Q: What does DFT-LDA give for L12 Fe3Ge (ε_[001] = +2%, uniaxial)?
A: The V/N is 11.1 Å³ per atom.
Experiment gives unstrained Fe3Ge (P63/mmc) a volume of 12.21 Å³/atom (diffraction).

Task: estimate the r2SCAN+rVV10 result for Co3TaSi5 (I-4m2).
Answer: E_form -0.41 eV atom⁻¹

Task: estimate the EAM (force field) result for Cu6Ta7 (R-3m).
Answer: lowest zone-centre optic mode frequency (negative when imaginary) 21.17 cm⁻¹

Task: estimate the r2SCAN+D3(BJ) result for C12H10Cl2HgN2O4 (P-1).
Answer: V/N 11.0 Å³ per atom
As measured, it has a volume of 11.63 Å³/atom (298 K, diffraction).

Q: What does PET-MAD-S 1.6 (machine-learned potential) give for Zn2BeMgTe4 (P3m1)?
A: The lowest zone-centre optic mode frequency (negative when imaginary) is 34.00 cm⁻¹.

Task: estimate the r2SCAN+rVV10 result for Ni8As2P (C2/m).
Answer: E_form -0.28 eV atom⁻¹

Task: estimate the GGA-PBEsol result for LaNiO3 (Imma).
Answer: DOS near E_F (about ±0.2 eV) 0.370 states/eV per atom and total energy with respect to the R-3c structure 0.31 meV/atom

Task: estimate the SevenNet-l3i5+D3(BJ) (machine-learned potential) result for Ba3Mg2Cu2Bi4 (P-3m1) (-2% biaxial strain in the (0001) plane).
Answer: E_strain 5.898 meV/atom and half-trace of the in-plane stress tensor (compression negative) -1.498 GPa